Q: What does PBE give for a neutral missing zinc atom in Mg$_2$Cu$_3$Zn in R$\bar{3}$m (24-atom host supercell, chemical potentials taken from the elemental phases)?
A: The energy of formation is 1.22 eV.

Task: estimate the LDA result for neutral hydrogen in an interstitial position in Ba$_4$ICl$_7$ in Pm (24-atom simulation cell) (remark: doubtful: differences from other cells or methods may come from unequal k-meshes, smearings or other settings).
Answer: maximum local spin moment 0.559 μB

Q: What does vdW-DF-cx give for a neutral missing nitrogen atom (next to 4 Ge) in SiGe$_5$N$_8$ in R$\bar{3}$m (28-atom simulation cell)?
A: The theoretical width of the largest electronic gap close to E$_F$ is 0.631 eV and the theoretical gap between the highest occupied and lowest unoccupied levels is 0.000 eV.

Task: estimate the PBE result for a neutral aluminum-on-magnesium antisite defect in MgMo$_4$Al in C2/m (36-atom host supercell, chemical potentials taken from the elemental phases) (remark: doubtful: it includes the strain energy of another functional's geometry).
Answer: energy of formation -1.75 eV

As measured, RbLaS2 (R-3m) has a band gap of 3.84 eV (doped, band edge in photoluminescence excitation).
Task: estimate the PBEsol result for Y substituting for La in RbLaS2 in R-3m (1 in 7).
Answer: theoretical width of the largest electronic gap close to E$_F$ 2.466 eV and theoretical gap between the highest occupied and lowest unoccupied levels 2.466 eV

Task: estimate the r2SCAN result for the In$_2$GaSb$_3$ (0 1 0) surface in Imm2 (20.3 Å slab).
Answer: ionization potential 4.62 eV

Q: What does r²SCAN0 give for SiGeCOS in Cc?
A: The theoretical band gap is 4.35 eV.

Q: What does PBEsol give for a neutral missing manganese atom (next to 4 Ni) in Mn$_3$PtNi$_2$Sb$_3$ in P3m1 (36-atom host supercell, chemical potentials taken from the elemental phases)?
A: The energy of formation is 0.58 eV.

Q: What does PBE give for a neutral missing phosphorus atom (next to 6 Ag and 3 Ca) in Ca$_3$Ag$_3$AsP$_2$ in P3 (27-atom host supercell, chemical potentials taken from the elemental phases)?
A: The energy of formation is 1.99 eV.

Task: estimate the r2SCAN result for phosphorus incorporated on the nitrogen sublattice in ZrN (zirconium nitride) in P6$_3$/mmc (with 25% phosphorus).
Answer: cell length a 3.277 Å, lattice constant c 5.825 Å, ⟨d$_{NN}$⟩ (dopant site, 6-fold coordination) 2.627 Å and relative variation of the volume per atom 12.24 %

In experiments on ZrO2 (phase not stated), the formation enthalpy is -1100.6 kJ/mol (298 K).
Task: estimate the r2SCAN result for t-zirconium dioxide (remark: doubtful: it includes the strain energy of another functional's geometry).
Answer: ΔH$_f$ -3.77 eV per atom

Task: estimate the PBE result for the KNaSe (1 0 0) surface in Pnma (8.1 Å slab).
Answer: mean nearest-neighbour distance 2.979 Å, extent of the slab's atomic coordinates along the surface normal 9.610 Å and minimum atomic pair distance r$_{min}$ 2.718 Å

Task: estimate the PBE result for SrHfC$_3$N$_6$ in R3.
Answer: theoretical width of the largest electronic gap close to E$_F$ 3.631 eV and theoretical gap between the highest occupied and lowest unoccupied levels 3.631 eV

Task: estimate the PBE result for the (110) surface of ZrCu2Cd in Fm-3m (9.1 Å film).
Answer: theoretical band gap 0.00 eV

Task: estimate the r2SCAN result for SrCa$_3$Mg$_8$ in P3m1 (remark: doubtful).
Answer: N(E) within ~0.4 eV of E$_F$ 0.678 states/eV per atom

Task: estimate the r²SCAN+D3(BJ) result for WSSe in P$\bar{3}$m1.
Answer: atomic volume 19.2 A^3/atom

Q: What does LDA give for the baddeleyite-type NbNO (0 0 1) surface in P2$_1$/c (5.1 Å slab)?
A: The ionization potential is 7.14 eV.

Q: What does PBEsol give for HfMn$_2$ in P6$_3$/mmc?
A: The net magnetization is 0.22 μB/atom.

Task: estimate the PBEsol result for a neutral missing lithium atom in Li$_2$MnF$_6$ (lithium hexafluoromanganate(IV)) in P4$_2$/mnm (36-atom simulation cell).
Answer: total spin moment m$_s$ of the cell 11 μB and maximum local spin moment 2.616 μB

Task: estimate the PBE0@PBE result for the (010) surface of Al2GeSiO7 in Cm (7.8 Å film).
Answer: electron affinity (EA) 3.54 eV

Task: estimate the LDA result for boron incorporated on the nitrogen sublattice (site 1 of 2) in Ti$_5$C$_2$N$_3$ in C2/m (with 4.76% boron).
Answer: N(E) within ~0.4 eV of E$_F$ 0.323 states/eV per atom

Q: What does PBEsol give for the β-silver telluride (0 0 1) surface in P2$_1$/c (15.2 Å slab)?
A: The WF is 4.21 eV.

Task: estimate the PBEsol result for a neutral missing oxygen atom in LiNiOS in P3m1 (36-atom simulation cell).
Answer: N(E) within ~0.4 eV of E$_F$ 0.515 states/eV per atom, spin polarisation near the Fermi level 0.49 %, total spin moment m$_s$ of the cell 1.135 μB and maximum local spin moment 0.425 μB

Experiment gives Pt (Fm-3m) a mean surface energy of 2.28 J/m² (solid at melting point).
Task: estimate the PBE result for the (001) surface of Pt in Fm-3m (7.9 Å film).
Answer: surface formation energy 1.84 J/m^2

Q: What does PET-OMat-S (machine-learned potential) give for the α-ThSi2-type lanthanum disilicide (1 0 0) surface (8.7 Å slab)?
A: The surface formation energy is 0.93 J/m^2.

Task: estimate the WC result for the scheelite-type PWO (0 0 1) surface in I4$_1$/a (11.9 Å slab).
Answer: ionization potential 6.98 eV

Task: estimate the PBEsol result for the LuAgSe$_2$ (0 0 1) surface in P2$_1$2$_1$2$_1$ (20.1 Å slab).
Answer: electron affinity (EA) 4.76 eV

Task: estimate the LAK result for a neutral Cu interstitial in GeSi3C3Sn in P3m1 (32-atom cell).
Answer: N(E) within ~0.4 eV of E$_F$ 0.118 states/eV per atom

Q: What does SCAN give for the ScGaN$_2$ (11$\bar{2}$0) surface in P3m1 (10.2 Å slab)?
A: The ionization potential is 4.53 eV.

Q: What does PBE+D3(BJ) give for a sheet of TiSnSe$_4$ in C2/m (thickness 1 layer)?
A: The N(E) within ~0.2 eV of E$_F$ is 0.214 states/eV per atom.

Q: What does PET-OMat-S (machine-learned potential) give for the (10-10) surface of Pb3SeTe2 in P-3m1 (15.5 Å film)?
A: The surface formation energy is 0.28 J/m^2.

Q: What does PBE+D3(BJ) give for antimony incorporated on the sulfur sublattice (next to 3 Mo) in WMoS$_2$Te$_2$ in P3m1 (with 12.5% antimony)?
A: The cell length a is 3.347 Å, the lattice constant c is 12.82 Å, the ⟨d$_{NN}$⟩ (dopant site, 3-fold coordination) is 2.694 Å and the relative variation of the volume per atom is 1.926 %.